compound, space group, case, method, result, measured
Fe2Co3Ga, P-3m1, -, GGA-PBEsol, density of states N(E) averaged over approximately EF ± 0.4 eV 0.641 states/eV per atom; spin polarization near the Fermi level -40.13 %; largest local spin magnetic moment μ_spin 2.748 μB, -
TaNb2MoW12, "Fmmm, orthorhombic", pressurized to 8 GPa, HSE06 hybrid DFT, density of states N(E) averaged over approximately EF ± 0.4 eV 0.326 states/eV per atom, -
Mg4La2AuAg, "Amm2, orthorhombic", "Amm2-ordered, unlike-pair fraction 67%", r2SCAN meta-GGA, density of states N(E) averaged over approximately EF ± 0.4 eV 0.598 states/eV per atom, -
NiSb2O6, Cmmm, -, r2SCAN meta-GGA, density of states N(E) averaged over approximately EF ± 0.4 eV 0.109 states/eV per atom; spin polarization near the Fermi level -56.37 %; largest local spin magnetic moment μ_spin 1.689 μB, "NiSb2O6 (P42/mnm): ordered moment = 1.6 μB (for Ni, 1.5 K, neutron powder diffraction)"
Sc8AsP3Sb4, I4/mmm, -, PBEsol+SOC, density of states N(E) averaged over approximately EF ± 0.4 eV 0.171 states/eV per atom, -
ZrIrCuAl, P-43m, -, HSE06 hybrid DFT, density of states N(E) averaged over approximately EF ± 0.4 eV 0.439 states/eV per atom, -
Sc4GeSe3, "P2/c, monoclinic", -, r2SCAN-L, density of states N(E) averaged over approximately EF ± 0.4 eV 0.463 states/eV per atom, -
ordered Ta0.5Nb0.5W0.5Mo0.5, "Imm2, orthorhombic", -, DFT-LDA, density of states N(E) averaged over approximately EF ± 0.4 eV 0.738 states/eV per atom, -